Calculated properties

At the HSE06+D3(BJ) level, HfSn3S8 (P3m1) (on the lattice of TiSn3S8) shows a calculated Eg of 1.92 eV.

At the DFT-HSE06 level, IrAsTe (Pca2_1) shows a calculated Eg of 1.42 eV.

At the MN12-SX level, 6H-ZnS shows a calculated Eg of 3.13 eV. When it is measured, the band gap is 3.84 eV (6H).

According to MN12-SX, C8H14O4 (P1) has a calculated Eg of 6.67 eV.

At the DFT-HSE06 level, LiFeI4 (P2/m) (spins ferromagnetic) shows a calculated Eg of 0.87 eV.

According to HSE12s, MgAg2TiSe4 (I-4) has a calculated Eg of 2.21 eV.

At the TPSS level, face-centered cubic W shows a calculated Eg of 0.00 eV. Measurements on W (phase not stated) find a band gap of 0 eV (a metal, no gap).

According to DFT-HSE06, WCo2 (C2/m) (at 3 GPa) has a calculated Eg of 0.00 eV.

At the DFT-r2SCAN level, Ag4Zn5Al (P4/mmm) shows a calculated Eg of 0.00 eV.

At the HSEsol level, ScMnCl5 (C2/c) (spins parallel) shows a calculated Eg of 4.31 eV.

According to DFT-r2SCAN, Ni3HgAl2 (P4/mmm) has a calculated Eg of 0.00 eV.

According to MS1, Cd5Hg3S8 (P3m1) (+1.6% biaxial strain in the (11-20) plane) has a calculated Eg of 0.48 eV.

At the r²SCANh level, C3H3IN2O3 (P2_1/m) (at 3 GPa) shows a calculated Eg of 3.27 eV.

At the rev-vdW-DF2 level, Sc6AlSn (P4/mmm) (+4.5% shear strain between [001] and [100]) shows a calculated Eg of 0.00 eV.

At the rev-vdW-DF2+U level, Cu2MnSiS3Se (Cm) shows a calculated Eg of 1.75 eV.

According to DFT-HSE06, InLiO2 (P6_3/mmc) has a calculated Eg of 3.35 eV. Measurements on InLiO2 (tetragonal, I41/amd) find a band gap of 4.0 eV (powder, UV-vis diffuse reflectance).

According to LC-ωPBE, SrBPO5 (P3_221) (on the lattice of BaBPO5) has a calculated Eg of 12.62 eV.

According to DFT-HSE06, BaCaZnSe3 (Cm) has a calculated Eg of 2.74 eV.

According to r²SCAN+D3(BJ), C4H5N3O5 (P-1) (-3.6% biaxial strain in the (001) plane) has a calculated Eg of 2.87 eV.

According to AM05, ZrTi2PtSi4 (Pm) has a calculated Eg of 0.00 eV.

At the DD-r²SCANH level, Zr3TiO8 (P-43m) (+2.4% biaxial strain in the (001) plane, other dimensions held) shows a calculated Eg of 5.42 eV.

According to AM05, Nb4Fe2NiPtSn4 (I-4) has a calculated Eg of 0.47 eV.

According to r²SCAN+rVV10, WSBr4 (P-1) has a calculated Eg of 1.43 eV.

According to r²SCAN+rVV10, CoMn (Pnma) has a calculated Eg of 0.00 eV.